Computed values

Ti2NiRh in P4/mmm, no. 123, in the RhNiAl2 lattice; GGA-PBEsol; average DOS within approximately ±0.2 eV of the Fermi level: 1.201 states/eV per atom
Nb4CN2 in I4/mmm, no. 139; GGA-PBEsol; average DOS within approximately ±0.2 eV of the Fermi level: 0.473 states/eV per atom; arithmetic mean of the Voigt and Reuss shear moduli: 159.3 GPa; E_VRH: 403.1 GPa; C11: 629.4 GPa; C12: 109.5 GPa; C13: 135.7 GPa
TiRh3 in Pm-3m; GGA-PBEsol; average DOS within approximately ±0.2 eV of the Fermi level: 0.868 states/eV per atom; mean Fermi speed: 4.206 10⁵ m/s; directionally averaged bare plasma frequency: 6.122 eV; direction-averaged ρλ: 6.926 10⁻¹⁶ Ω m²
ruthenium diboride (RuB2) in Fddd, no. 70; GGA-PBEsol (remark: doubtful); average DOS within approximately ±0.2 eV of the Fermi level: 0.060 states/eV per atom
Nb2TaTiN4 in P4mm, no. 99, in the HfTaNb2N4 lattice; GGA-PBE; average DOS within approximately ±0.2 eV of the Fermi level: 0.475 states/eV per atom
Ti2InC in P63/mmc; PW91; average DOS within approximately ±0.2 eV of the Fermi level: 0.321 states/eV per atom
Ti2ZrVN4 in P4/mmm, no. 123; GGA-PBEsol; average DOS within approximately ±0.2 eV of the Fermi level: 0.506 states/eV per atom; arithmetic mean of the Voigt and Reuss shear moduli: 177.3 GPa; E_VRH: 439.7 GPa; C11: 528.3 GPa; C12: 221.8 GPa; C13: 114.5 GPa
rock-salt hafnium nitride, external pressure of 3 GPa; r2SCAN meta-GGA; average DOS within approximately ±0.2 eV of the Fermi level: 0.296 states/eV per atom; mean Fermi speed: 11.16 10⁵ m/s; directionally averaged bare plasma frequency: 9.419 eV; direction-averaged ρλ: 6.535 10⁻¹⁶ Ω m² [measured: HfN (Fm-3m): plasma energy = 8.09 eV (film, 295 K, Drude-Lorentz fit to published optical spectra)]
hcp scandium in P6_3/mmc, no. 194; r2SCAN meta-GGA; average DOS within approximately ±0.2 eV of the Fermi level: 1.934 states/eV per atom; mean Fermi speed: 2.358 10⁵ m/s
LuAuGe in P63mc; PBE+SOC (remark: doubtful); average DOS within approximately ±0.2 eV of the Fermi level: 0.135 states/eV per atom
CuRhRuTa in P4mm, no. 99, in the TaRuRhAl lattice; SCAN; average DOS within approximately ±0.2 eV of the Fermi level: 0.420 states/eV per atom; mean Fermi speed: 4.479 10⁵ m/s
PtGa3 in Pm-3n, no. 223, in the Ti3Pt lattice; DFT-LDA; average DOS within approximately ±0.2 eV of the Fermi level: 0.380 states/eV per atom
dicalcium nitride (Ca2N) in R-3m, no. 166, (0001) biaxial strain, ε = +1.5%; r2SCAN meta-GGA; average DOS within approximately ±0.2 eV of the Fermi level: 0.273 states/eV per atom; mean Fermi speed: 5.113 10⁵ m/s; directionally averaged bare plasma frequency: 2.777 eV; in-plane Drude plasma frequency: 3.343 eV; Drude plasma energy ħω_p along the c axis: 0.883 eV; direction-averaged ρλ: 32.82 10⁻¹⁶ Ω m² [measured: unstrained Ca2N (R-3m): plasma energy = 2.78 eV (Drude-Lorentz fit to reflectivity)]
SnB3 in R-3m, no. 166; DFT-LDA; average DOS within approximately ±0.2 eV of the Fermi level: 0.226 states/eV per atom
Nb3Sb in Pm-3n; GGA-PBE (remark: doubtful); average DOS within approximately ±0.2 eV of the Fermi level: 0.494 states/eV per atom
Mo2W in I4/mmm, no. 139, in the TiMo2 lattice; PBEsol+SOC; average DOS within approximately ±0.2 eV of the Fermi level: 0.559 states/eV per atom; mean Fermi speed: 7.182 10⁵ m/s